Within HSE06+D3, Ga2TeS (space group P63mc) (+2.4% biaxial strain in the (0001) plane) is found to have a computed band gap Eg of 1.35 eV.

Sr2Ca2MgCdAs2Sb2 (space group #8) was studied in DFT (LDA) (remark: doubtful: it includes the strain energy of another functional's geometry), where its ΔEf equals -0.99 eV/atom.

In experiments on In (I4/mmm), the volume is 26.14 Å³/atom (diffraction). body-centered tetragonal indium was studied in DFT (LDA), where its mean atomic volume equals 24.7 Å^3/atom.

Experiment gives BaTiO3 (P4mm) a band gap of 3.2 eV. BTO (space group #11) was studied in MVS, where its computed band gap Eg equals 4.54 eV.

Within rVV10, ordered GeS1.5Se0.5 (space group #6) is found to have a ΔEf of -0.23 eV/atom.

rhombohedral Al4C3 (space group R-3m) (+2% biaxial strain in the (10-10) plane) was studied in DFT-r2SCAN, where its out-of-plane strain ε⊥ for the (10-10) orientation equals -0.954 %.

RbBrF2 (space group #166) was studied in DFT-PBEsol, where its conduction-band effective mass equals 1.09 m_e.

In experiments on Mg0.25Zn0.75O (alloy, wurtzite, P63mc), the band gap is 3.8 eV (film, 300 K, optical absorption). Within DFT-HSE06, ordered Mg0.25Zn0.75O (space group #65) (-0.8% strain applied along the [100] axis) is found to have a computed Eg^dir of 3.173 eV.

Within DFT-r2SCAN, Ca2InSbO6 (space group C2/m) (-1.6% biaxial strain in the (100) plane) is found to have a static dielectric constant κ of 25.7.

Measurements on unstrained Mg2SiO4 (forsterite, Pnma) find a band gap of 7.8 eV. magnesium orthosilicate (space group #164) (+3.6% strain applied along the [11-20] axis) was studied in DFT (LDA), where its computed Eg^dir equals 4.630 eV.

BaPb2O3 (space group #71) was studied in Hartree-Fock+SOC (remark: without LO-TO splitting), where its top zone-centre optical mode equals 334 cm^-1.

Mg3Pt2Cu (space group #65) was studied in vdW-DF-cx, where its mean atomic volume equals 15.7 Å^3/atom.

Within SCAN, TiNbCAs (space group P-6m2) is found to have a mean atomic volume of 13.7 Å^3/atom.

Within M08-HX, InGa2AlAs4 (space group #25) (+2.4% equibiaxial strain in (100), other strain components zero) is found to have a computed band gap Eg of 3.29 eV.

Within HLE17, Al2GeO5 (space group Cmcm) is found to have a conduction-band effective mass of 0.52 m_e.

ZrSc2Pt3Pd3In3 (space group Imm2) was studied in DFT-HSE06 (remark: doubtful: the cell and its end members may not have kept one structure), where its formation energy referenced to the F-43m phases of ScPtPdIn and ZrPtPdIn equals 0.389 meV per atom.